DFT results

According to PET-OMat-S (machine-learned potential), Y4HfZr3O14 [R-3m, no. 166] (+1.5% biaxial strain in the (0001) plane) has a V/N of 13.6 Å³ per atom.

According to DFT (PBEsol), Cr3Fe2Ni2 [Imm2] (at 15 GPa) (remark: doubtful) has a V/N of 10.1 Å³ per atom.

According to r2SCAN meta-GGA, Pb3Zn3S4Te2 [P3m1, no. 156] has a V/N of 28.8 Å³ per atom.

According to PBEsol+U, LuBiO4 [I4_1/amd, no. 141] has a V/N of 15.1 Å³ per atom.

At the DFT-LDA level, CeCoGeH [P4/nmm, no. 129] shows a V/N of 13.8 Å³ per atom. Measurements on it find a volume of 15.78 Å³/atom (diffraction).

According to MACE-MPA-0 (machine-learned potential), Cd3MgS2Te2 [Pm, no. 6] has a V/N of 30.8 Å³ per atom.

According to PET-MAD-S 1.6 (machine-learned potential), InGa2 [I4/mmm, no. 139] has a V/N of 20.7 Å³ per atom.

According to r2SCAN meta-GGA, Y3Rh2ZnAu2 [Ama2, no. 40] has a V/N of 20.6 Å³ per atom.

According to DFT (PBEsol), CrCo3 [Pm-3m] has a V/N of 10.1 Å³ per atom.

According to HSE06 hybrid DFT, β-germanium(IV) nitride (+1% biaxial strain in the (11-20) plane) has a V/N of 12.4 Å³ per atom.

At the r2SCAN meta-GGA level, MoCrSb4 [Cm, no. 8] (-1.2% biaxial strain in the (001) plane) shows a V/N of 21.5 Å³ per atom.

At the DFT (PBEsol) level, Cr7Ge [I4/mmm, no. 139] (remark: doubtful) shows a V/N of 11.5 Å³ per atom.

At the DFT (PBEsol) level, bismuth oxytelluride [I4/mmm, no. 139] (-0.5% uniaxial strain along [110]) shows a V/N of 19.8 Å³ per atom.

According to PET-OMat-S (machine-learned potential), LaIrSi [P2_13, no. 198] (at 1 GPa) has a V/N of 22.0 Å³ per atom. When LaIrSi (P213) at ambient pressure is measured, the volume is 21.47 Å³/atom (diffraction).

At the PET-OMat-S (machine-learned potential) level, Ru7Co [Fm-3m, no. 225] shows a V/N of 13.4 Å³ per atom.

At the r2SCAN meta-GGA level, ZnInPO [Pmc21] shows a V/N of 17.8 Å³ per atom.

According to r2SCAN meta-GGA, Ti3C2 [P-3m1] has a V/N of 12.1 Å³ per atom.

At the HSE06 hybrid DFT level, ScAuTe2 [R-3m] shows a V/N of 26.4 Å³ per atom.

At the MACE-MPA-0+D3(BJ) (machine-learned potential) level, Hf3TiS2Se6 [P3m1, no. 156] shows a V/N of 22.6 Å³ per atom.

At the r2SCAN meta-GGA level, ruthenium sesquioxide [C2/m, no. 12] shows a V/N of 10.8 Å³ per atom.

According to PET-OMAD-S (machine-learned potential), YCuSnS3 [P2_1/m, no. 11] (-1.5% biaxial strain in the (001) plane) has a V/N of 20.3 Å³ per atom.

At the DFT (PBEsol) level, CSi2 [P3m1, no. 156] shows a V/N of 12.8 Å³ per atom.

At the r2SCAN meta-GGA level, magnesium germanium nitride [R-3m, no. 166] shows a V/N of 9.4 Å³ per atom.

According to PET-OMAD-S (machine-learned potential), Ta5Hf3 [P4/mmm, no. 123] has a V/N of 19.0 Å³ per atom.

According to CHGNet 0.3.0 (machine-learned potential), W3MoSi2 [Fmm2, no. 42] (-2% uniaxial strain along [100]) has a V/N of 14.6 Å³ per atom.

According to DFT-LDA, Ru2FeAl [Fm-3m, no. 225] (spins parallel) has a V/N of 12.5 Å³ per atom.

At the DFT (PBEsol) level, Rb4ZrTiBi4 [I222] shows a V/N of 42.8 Å³ per atom.

At the SevenNet-0 (machine-learned potential) level, yttrium oxide fluoride [P6_3/mmc, no. 194] shows a V/N of 14.1 Å³ per atom. When YOF (R-3m) is measured, the volume is 13.10 Å³/atom (diffraction).

At the r2SCAN meta-GGA level, Na3Ba3As2Bi [P-62m, no. 189] shows a V/N of 32.2 Å³ per atom.

According to DFT (PBEsol), Li2MnZrSe4 [P2/m, no. 10] (spins alternating (001) planes) has a V/N of 19.6 Å³ per atom.

At the DFT-LDA level, GeSn2Se2Te [Fmm2, no. 42] shows a V/N of 26.4 Å³ per atom.

According to r²SCAN+rVV10, Cr2Ti3Hf2N7 [R3m] has a V/N of 9.9 Å³ per atom.